First-principles data

## AgCrP$_2$Se$_6$, two-dimensional (2D) nanosheet, +1.2% uniaxial strain in its plane, at right angles to a shortest lattice vector
DFT (PBEsol) results
largest spin moment on one atom: 2.681 μB
energy relative to the unstrained cell: 0.662 meV/atom
uniaxial stress, positive in tension: 0.571 N/m

## HfV$_2$O$_6$ [C222], spins alternating (110) planes
rSCAN results
largest spin moment on one atom: 0.605 μB

## bismuth ferrite (BiFeO$_3$) [R3c], -1.5% biaxial strain in the (0001) plane, other dimensions held
HSEsol results
remark: not the ground state
largest spin moment on one atom: 3.977 μB
experiment: unstrained BiFeO3 (rhombohedrally distorted perovskite, R3c): ordered moment = 4.11 μB (single crystal, for Fe)

## CsFe$_2$F$_5$ [C2/c]
r2SCAN meta-GGA results
largest spin moment on one atom: 3.710 μB

## BaCoMnF$_7$ [C2]
r2SCAN meta-GGA results
largest spin moment on one atom: 3.840 μB

## V$_9$CrFe$_2$Ga$_4$ [Pm]
DFT (PBE) results
largest spin moment on one atom: 0.000 μB

## MnZnF$_4$ [Cmmm]
PBE+U results
largest spin moment on one atom: 4.587 μB

## MnFePtCo$_5$ [Pmmm], -3.6% uniaxial strain along [001], other dimensions held
DFT (PBEsol) results
largest spin moment on one atom: 2.473 μB
uniaxial stress, positive in tension: -13.48 GPa